Computed values

When Ag3 Cd1 (space group No. 58) (-0.5% biaxial strain in the (100) plane) is calculated with PET-OMat-S (machine-learned potential), the cell volume per atom is 18.5 Å³ per atom. We ran PBE on Na2ZnGe (space group Cmcm) (+2.4% shear strain between [010] and [100]) (remark: doubtful) and found that its electronic density of states near the Fermi level (within about 0.2 eV) is 0.084 states/eV per atom. When Al1 O3 Y1 (space group No. 155) is calculated with LDA (remark: doubtful: it includes the strain energy of another functional's geometry), the heat of formation is -3.45 eV atom⁻¹. Experimentally, Al1 O3 Y1 (perovskite, Pnma) has a formation enthalpy of -3.7589 eV/atom (298 K). We ran PBE on Ba1 Rh2 (space group No. 227) and found that its cell volume per atom is 21.0 Å³ per atom. We ran HSE06@PBE on YInGa2Al2P6 (space group Cm) (-2.4% biaxial strain in the (010) plane) and found that its calculated Eg is 1.93 eV. When Al4 Ir2 Ni1 Pt1 (space group No. 6) is calculated with PBE, the electronic density of states near the Fermi level (within about 0.2 eV) is 0.394 states/eV per atom. When L11 PtCu (space group R-3m) is calculated with MEAM (force field), the total energy with respect to the Amm2 structure is -222.4 meV/atom. We ran PBE on Co1 Si1 V1 (space group No. 38) (+3% biaxial strain in the (001) plane) and found that its electronic density of states near the Fermi level (within about 0.4 eV) is 1.015 states/eV per atom. We ran LDA on Mn1 Te1 (space group No. 194) (at 3 GPa) and found that its net spin moment is 0.00 Bohr magnetons per atom. When Li13Al5 (space group P-3m1) is calculated with PET-OMAD-S (machine-learned potential), the cell volume per atom is 16.4 Å³ per atom. We ran PBEsol on B2 Ir3 Lu1 (space group No. 191) and found that its heat of formation is -0.69 eV atom⁻¹. When Bi1 Se2 (space group No. 12) is calculated with GFN1-xTB (tight binding), the cell volume per atom is 23.6 Å³ per atom. We ran PET-OMAD-S (machine-learned potential) on Cr1 Na2 O4 (space group No. 63) and found that its cell volume per atom is 13.8 Å³ per atom. As measured, it has a volume of 13.84 Å³/atom (diffraction). When Mg5S4Te (space group I-4m2) is calculated with PET-MAD-S 1.6 (machine-learned potential) (remark: without LO-TO splitting), the highest optical phonon frequency at Γ is 395 cm⁻¹. When matlockite-type BaFBr (space group P4/nmm) is calculated with PET-OMAD-S (machine-learned potential), the cell volume per atom is 24.6 Å³ per atom. In experiments on it, the volume is 25.20 Å³/atom (diffraction). When B4 Fe2 Mo1 (space group No. 71) is calculated with LDA (VWN), the net spin moment is 0.18 Bohr magnetons per atom. We ran PBEsol on Ag2 Ba1 S4 Sn1 (space group No. 23) (+1% biaxial strain in the (001) plane) and found that its elastic strain energy is 1.185 meV/atom and its average in-plane stress (σxx + σyy)/2 (tensile > 0) is 0.835 GPa. When C3 N1 Zr4 (space group No. 166) (+1.6% biaxial strain in the (10-10) plane) is calculated with LAK, the electronic density of states near the Fermi level (within about 0.2 eV) is 0.152 states/eV per atom, the elastic strain energy is 10.21 meV/atom and the average in-plane stress (σxx + σyy)/2 (tensile > 0) is 7.758 GPa. When ordered CaZr0.5Ti0.5O3 (space group No. 99) is calculated with rigid-ion Morse (force field), the cell volume per atom is 12.8 Å³ per atom. When Al1 As1 Ga1 N1 (space group No. 156) is calculated with PBEsol, the cell volume per atom is 16.5 Å³ per atom. We ran PBEsol on tetragonal HfO2 (at 9 GPa) and found that its calculated smallest direct gap is 4.744 eV. Experimentally, HfO2 (monoclinic, P21/c) at ambient pressure has a smallest direct gap of 5.61 eV (powder, 300 K, diffuse reflectance). When Li1 Mg2 (space group No. 164) is calculated with PBEsol, the cell volume per atom is 21.7 Å³ per atom. We ran mBJ on Lu1 Rb1 Te2 (space group No. 140) and found that its harmonic mean of the directional hole effective masses is 1.136 m_e. We ran PBE on zinc-blende AlAs (space group No. 216) (+1.5% shear strain between [001] and [110]) and found that its static dielectric constant ε0 is 11.6. As measured, unstrained AlAs (zincblende, F-43m) has a static permittivity of 10.1 (300 K). When C1 Hf1 N3 Ti3 (space group No. 160) is calculated with GFN1-xTB (tight binding), the cell volume per atom is 9.6 Å³ per atom. When As5 Ga3 In4 P2 (space group No. 160) (+1.2% biaxial strain in the (0001) plane) is calculated with PBE, the unit-cell edge length a is 4.245 Å, the cell length c is 71.86 Å, the ρ is 4.908 g/cc, the mean NN distance is 2.546 Å, the shortest Ga–X distance (X in the first shell) is 2.483 Å and the maximum first-shell Ga–neighbour separation r_max is 2.568 Å. We ran revTPSS on C1 N1 Ti1 Zr1 (space group No. 123) and found that its cell volume per atom is 11.3 Å³ per atom. When α-quartz GeO2 is calculated with LDA, the mean high-frequency relative permittivity is 3.204. Measurements on GeO2 (P42/mnm) find an electronic permittivity of 4.4 (along c). When NaGeI3 (space group R3m) is calculated with LDA, the heat of formation is -0.90 eV atom⁻¹. We ran PBE on C1 Ge1 Sn1 V1 (space group No. 156) and found that its net spin moment is 0.36 Bohr magnetons per atom. We ran GFN1-xTB (tight binding) on C4 Si1 Ti3 (space group No. 215) and found that its Hill shear modulus is 43.14 GPa, its VRH-averaged elastic modulus E is 119.5 GPa, its elastic constant C11 is 220.7 GPa, its elastic constant C12 is 148.7 GPa and its elastic constant C44 is 48.67 GPa. We ran PBEsol on ScIn2AlO6 (space group R3) (at 5 GPa) and found that its cell volume per atom is 11.0 Å³ per atom.